1. BaRhHf7O16 (P1), (2 -1 2)-oriented surface: r2SCAN meta-GGA (remark: may be polar) γ_surf 1.06 J/m^2
2. FePt5 (Cmmm): r2SCAN meta-GGA net spin moment 0.87 μB/atom
3. SrCa3Pt (Cmmm), (1 1 0)-oriented surface: r2SCAN meta-GGA γ_surf 0.48 J/m^2
4. GaGeSb (P-3m1), (01-13)-oriented surface: r2SCAN+rVV10 γ_surf 0.83 J/m^2
5. pyrochlore Gd2Mo2O7, v(O)^{0}: r2SCAN meta-GGA change in total cell magnetization due to one vacancy 2 μB
6. calcium hexaboride (Pm-3m): r2SCAN meta-GGA mass per unit volume 2.46 g/cm³, energy relative to competing phases -144 meV/atom, E_coh 6.08 eV per atom, density of states at the Fermi energy 0.01 per eV per atom; vs lab value: density = 2.43 g/cm³ (theoretical density)
7. alpha-quartz germanium dioxide, v(Ge)^{0}: r2SCAN meta-GGA change in total cell magnetization due to one vacancy 0.00 μB
8. NiIrSi (F-43m): r2SCAN meta-GGA modulus of elasticity in shear 88 GPa, Young modulus 234 GPa
9. terbium monobromide (R-3m): r2SCAN+rVV10 B0 29 GPa
10. V6AlSn (Pm-3), no spin: r2SCAN meta-GGA atomic volume 14.4 Å³ per atom
11. BeZnSi2As4 (I-4), Bi(Si): the study of a defect (r2SCAN, against HSE06's band edges) defect formation energy (DFE) with EF at the center of the band gap, under defect-favoring growth conditions 1.39 eV, defect formation energy E_f (most stable site, EF at mid-gap, growth conditions favoring the defect) 1.39 eV
12. Ga2AlN3 (Imm2): HSE06 hybrid DFT calculated lowest direct bandgap 3.77 eV, calculated band gap in the presence of spin-orbit coupling 3.77 eV, mass per unit volume 5.23 g/cm³, energy relative to competing phases 15 meV/atom; vs lab value: Ga2AlN3 (alloy, P63mc): band gap = 4.09 eV (film, photoluminescence peak)
13. CaMg8Zn15S24 (P1): r2SCAN meta-GGA heat of formation -1.24 eV per atom
14. CaMg2As2 (P-3m1), (10-12)-oriented surface: r2SCAN+rVV10 γ_surf 0.92 J/m^2
15. TiAuAl (P63/mmc): r2SCAN meta-GGA heat of formation -0.56 eV per atom
16. lithium zinc thiophosphate (I-4): r2SCAN+rVV10 B0 36 GPa
17. Cu3Au5 (P4/mmm): r2SCAN meta-GGA B0 155 GPa
18. Bi2GeS4 (R3m): HSE06 hybrid DFT calculated lowest direct bandgap 0.68 eV, calculated band gap in the presence of spin-orbit coupling 0.10 eV
19. NiAuIn2 (P-3m1), (11-20)-oriented surface, no spin: RPBE work function 4.08 eV
20. ZnSnBiAs (R3m): r2SCAN+rVV10 B0 50 GPa
21. kesterite Cu2ZnSiTe4, no spin: HSE06 hybrid DFT calculated Eg 1.42 eV; vs lab value: Cu2ZnSiTe4 (tetragonal, I-42m): band gap = 1.47 eV
22. Sr3Au11 (Immm): r2SCAN+rVV10 net spin moment 0.00 μB/atom
23. WAl15C8 (P3m1): r2SCAN meta-GGA heat of formation 0.06 eV per atom
24. YRe2SiC (Cmcm), (1 1 2)-oriented surface: r2SCAN+rVV10 work function 4.27 eV
25. Fe3Pt4Al (P4/mmm): r2SCAN meta-GGA heat of formation -0.52 eV per atom
26. BaInF5 (P212121): HSE06 hybrid DFT calculated lowest direct bandgap 6.53 eV
27. Ho3ScO6 (Ia-3): HSE06 with spin-orbit coupling where it matters, at 300 K (remark: without spin-orbit coupling) HSE06 electron DOS mass 0.59 mₑ
28. TiWNi6 (Pmm2), (0 1 0)-oriented surface: r2SCAN meta-GGA r2SCAN molecular adsorption energy of H2O -0.94 eV
29. KMg5Sn2 (Immm): r2SCAN meta-GGA mass per unit volume 3.02 g/cm³, energy relative to competing phases 29 meV/atom, E_coh 2.17 eV per atom, density of states at the Fermi energy 0.26 per eV per atom
30. Ti3Ge2 (P4/mbm), (1 1 1)-oriented surface: DFT (PBEsol) work function 4.26 eV
31. Cu20CrO12(AsO4)7 (P1): r2SCAN+U modulus of elasticity in shear 44 GPa, Young modulus 115 GPa
32. Pd2Se3 (Pmmn): r2SCAN meta-GGA net spin moment 0.00 μB/atom